Computed values

Compound	Space group	Case	Functional	Remark	Result	lab value
ZrMoN₂	P6̄m2	-	DFT (PBEsol)	-	cell length a 2.937 Å; lattice parameter c 5.821 Å; mass density 8.217 g/cm³; mean NN distance 2.190 Å; shortest Zr nearest-neighbour distance 2.332 Å; longest Zr–X distance (X = first-shell neighbor) 2.332 Å	-
rocksalt TaC	-	-	DFT (PBE)	-	near-Fermi-level density of states (DOS, window half-width ≈ 0.2 eV) 0.313 states/eV per atom; Fermi velocity averaged over the Fermi surface 9.635 10⁵ m/s	-
CrZrO₃	Pnma	-	r2SCAN meta-GGA	not the ground state	cell volume per atom 11.9 Å3/atom	-
InAl₂P₃	P3m1	in the unit cell of InAl₂As₃	HSE06 hybrid DFT	-	theoretical E_g (direct) 1.802 eV	-
Be3ZnO4	I-42m	+1% biaxial strain in the (001) plane	DFT (PBEsol)	-	cell volume per atom 8.0 Å3/atom	-
AgSb₂AlSe₅	P3m1	-	rev-vdW-DF2	-	near-Fermi-level density of states (DOS, window half-width ≈ 0.2 eV) 0.169 states/eV per atom	-
WNi₂Al	Fm3̄m	under an applied pressure of 8 GPa	DFT (PBEsol)	-	cell length a 5.787 Å; mass density 11.25 g/cm³; mean NN distance 2.506 Å; shortest W nearest-neighbour distance 2.506 Å; longest W–X distance (X = first-shell neighbor) 2.506 Å; ΔV/V -3.166 %	-
MgAl₂	Fd3̄m	under biaxial strain of +1.5% in the (001) plane, other dimensions fixed	MACE-MPA-0 (machine-learned potential)	without LO-TO splitting	maximum zone-center phonon frequency (no LO-TO splitting) 278 cm^-1	-
AlTaO₄	C2/m	biaxially strained by -2% in the (001) plane	DFT (PBEsol)	-	cell length a 11.92 Å; unit-cell parameter b 3.710 Å; lattice parameter c 6.529 Å; mass density 6.559 g/cm³; mean NN distance 1.845 Å; shortest Ta nearest-neighbour distance 1.814 Å	AlTaO4 (C2/m): a = 12.135, b = 3.776, c = 6.449 Å (database entry for the structure in Z. Anorg. Allg. Chem. 596, on the paper's own axes); unstrained AlTaO4 (alumotantite, Pbcn): density 7.47 g/cm³
GeSb₂STe₃	-	2D form, uniaxial strain ε_yy = -3%, y in-plane and ⊥ shortest lattice vector	r2SCAN meta-GGA	doubtful	E_vac − E_VBM 4.94 eV	-
PdAg₃Au₂Sn₂	Pm	biaxially strained by +1% in the (010) plane	DFT (PBE)	-	longest Ag–X distance (X = first-shell neighbor) 3.112 Å; strain perpendicular to the (010) plane -1.188 %	-
1T'-MoTe₂	-	-0.5% uniaxial strain parallel to [010]	r2SCAN+D3(BJ)	-	longest Te–X distance (X = first-shell neighbor) 2.823 Å; ⟨ε_⊥⟩ 0.291 %	-